Computed values

formula; space group; system; theory; remark; result; experiment
TlNiAlF6; P312; -; WC; -; maximum local spin moment 1.696 μ_B; -
high-temperature tetragonal La2NiO4; -; -; GAM; -; maximum local spin moment 1.269 μ_B; La2NiO4 (P42/ncm): ordered moment 1.7 μB (for Ni, roughly)
La3V2O7; I4/mmm, no. 139; -; HSE06; "not the ground state; doubtful: differences from other cells or methods may come from unequal k-meshes, smearings or other settings"; maximum local spin moment 1.805 μ_B; -
Cr4PdAlS8; F-43m, no. 216; ↑↑↓↓; WC; -; "maximum local spin moment 2.506 μ_B; ΔE relative to the FM-initialised state 32.70 meV per Cr atom"; -
MnFe2MgN; P4/mmm, no. 123; (001) plane strained biaxially by +2%; sX-LDA; -; maximum local spin moment 3.901 μ_B; -
CrSe; I-4m2, no. 119; -; HSE06; -; maximum local spin moment 3.598 μ_B; CrSe (P63/mmc): ordered moment 2.9 μB (powder, for Cr, in the basal plane, neutron diffraction)
La5V2O12; C2/m, no. 12; ferromagnetic (110) sheets with alternating magnetization; PBEsol; -; "maximum local spin moment 0.513 μ_B; relative energy vs. FM start -50.66 meV per V atom"; -
MnAg3Se4; I-42m; spins alternating (110) planes; r2SCAN; -; maximum local spin moment 2.866 μ_B; -
Ca2VCrF10; P-1; at 6 GPa; r2SCAN; -; maximum local spin moment 2.869 μ_B; -
cubic perovskite KMnCl3; -; (111) plane strained biaxially by -2%; r2SCAN; -; "maximum local spin moment 4.461 μ_B; strain energy 4.138 meV/atom; average of the two in-plane principal stresses (tension taken as positive) -1.363 GPa"; unstrained KMnCl3 (α, Pnma): ordered moment 4.6 μB (for Mn)
RbCrS2O8; P-3, no. 147; shear strain of +3.6% between the [0001] and [1-100] directions; Hartree-Fock; -; maximum local spin moment 2.924 μ_B; -
CrV2ZnN; P4/mmm, no. 123; -; LDA; doubtful; maximum local spin moment 0.001 μ_B; -
CrCl2; Cmc21, no. 36; -; rVV10; "not the ground state; doubtful: two programs disagree under rVV10"; maximum local spin moment 3.529 μ_B; CrCl2 (distorted rutile, Pnnm): ordered moment 3.86 μB (for Cr)
InSnCrCl6; P3, no. 143; -; LDA; -; maximum local spin moment 2.638 μ_B; -
NaCuPS4; I-4, no. 82; -; mBEEF; -; maximum local spin moment 0.397 μ_B; -
LiLa2RuO6; P21/c; +2% uniaxial strain along [100], other dimensions held; PBEsol; -; "maximum local spin moment 1.874 μ_B; strain energy 2.565 meV/atom; applied uniaxial stress (σ > 0 for tension) 3.829 GPa"; unstrained LiLa2RuO6 (P21/c): ordered moment 2.2 μB (powder, for Ru, neutron diffraction)
CuMnGaS3; P1, no. 1; parallel spin alignment; PBEsol+U; -; maximum local spin moment 4.180 μ_B; -
BaMnS2O8; R-3; -; WC; -; maximum local spin moment 4.597 μ_B; -
Mn2HfZr2S8; C2/m; -; HSE03; -; maximum local spin moment 4.392 μ_B; -
LiCrTe2; P-3m1, no. 164; magnetic ordering: UUD; r2SCAN; -; "maximum local spin moment 3.046 μ_B; ΔE relative to the FM-initialised state -1.974 meV per Cr atom"; LiCrTe2 (P-3m1): ordered moment 2.36 μB (for Cr, 4 K, neutron powder diffraction)
Na3PuO4; Fmmm; +2.4% biaxial strain in the (001) plane; r2SCAN; -; maximum local spin moment 3.443 μ_B; -
K2MnGeF6; R-3, no. 148; (0001) plane strained biaxially by -1%; PBEsol; -; "maximum local spin moment 4.502 μ_B; strain energy 1.119 meV/atom; average of the two in-plane principal stresses (tension taken as positive) -0.929 GPa"; -
RbCoF3; P4/mmm; -; HSE06; -; maximum local spin moment 2.783 μ_B; RbCoF3 (phase not stated): ordered moment 3 μB (for Co, 4.2 K)
KNiSbBr2Cl4; C2, no. 5; -; LDA; -; "maximum local spin moment 1.416 μ_B; hole effective mass (harmonic mean over directions) 3.590 m_e"; -
GdKSe2; R-3m, no. 166; at the lattice parameters of GdTlSe2; B3PW91; -; maximum local spin moment 6.859 μ_B; -
Y2ZnMnO6; C2/m, no. 12; ferromagnetic (110) sheets with alternating magnetization; HSE06; -; maximum local spin moment 2.927 μ_B; -
In2MnZnF6; Fm-3m, no. 225; -2% uniaxial strain parallel to [110]; HSE06; -; maximum local spin moment 4.441 μ_B; -
NpN; P63mc; -; PBEsol; doubtful; "maximum local spin moment 2.857 μ_B; Voigt-Reuss-Hill Poisson ratio ν_VRH 0.431; aggregate compressional wave velocity V_P 3.750 km s⁻¹"; NpN (Fm-3m): ordered moment 1.4 μB (polycrystal, for Np)
VInSbF6; P3; spins 120° spiral; LDA; doubtful: it relaxed to a cell whose proportions differ from the given one's by over 8%; "maximum local spin moment 2.458 μ_B; energy relative to the ferromagnetically initialized solution -3.797 meV per V atom"; -
SrCoGaO6; P-31c, no. 163; -; r2SCAN; -; maximum local spin moment 1.392 μ_B; -
Cs2NaMnH6; P-3m1, no. 164; -; B1WC; -; maximum local spin moment 2.108 μ_B; -
Cr2Ga2SeS5; Cm, no. 8; ferromagnetic configuration; r2SCAN+rVV10; -; maximum local spin moment 3.069 μ_B; -